How well do first-principles methods describe β-tungsten oxide (W10O29)?

Volume: lab: 13.67 Å³/atom (diffraction) | calculated: PET-OMat-S (machine-learned potential) 14.43 Å³/atom; PBEsol 13.8 Å³/atom; revPBE 14.41 Å³/atom; HSE06+D3 13.52 Å³/atom; BLYP 14.5 Å³/atom; HSE06 13.69 Å³/atom; r2SCAN 13.82 Å³/atom; SCAN 13.77 Å³/atom; PBE 14.15 Å³/atom; MS2 13.81 Å³/atom; r²SCAN+rVV10 13.73 Å³/atom; LDA 13.52 Å³/atom; rVV10 14.29 Å³/atom; PBE0 13.69 Å³/atom
Density: lab: 7.16 g/cm³ (monoclinic, X-ray density); 7.15 g/cm³ (β-tungsten oxide (WO2.9), monoclinic) | calculated: r²SCAN+U 7.08 g/cm³; r²SCAN+U+rVV10 7.13 g/cm³; r2SCAN 7.1 g/cm³
Formation energy: lab: -16200 kJ/mol for W20O58, or -2.15 eV/atom (formation enthalpy, monoclinic) | calculated: r²SCAN+D4 -2.329 eV/atom; r²SCAN+D3 -2.298 eV/atom; r²SCANh -2.262 eV/atom; rev-vdW-DF2 -2.272 eV/atom; PBEsol -2.215 eV/atom; rVV10 -2.324 eV/atom; r2SCAN -2.309 eV/atom; PBE -2.17 eV/atom; HSE06 -2.111 eV/atom; LDA -2.475 eV/atom; PBE0 -2.112 eV/atom; r²SCAN+rVV10 -2.321 eV/atom; B3LYP -2.33 eV/atom; HSEsol -2.166 eV/atom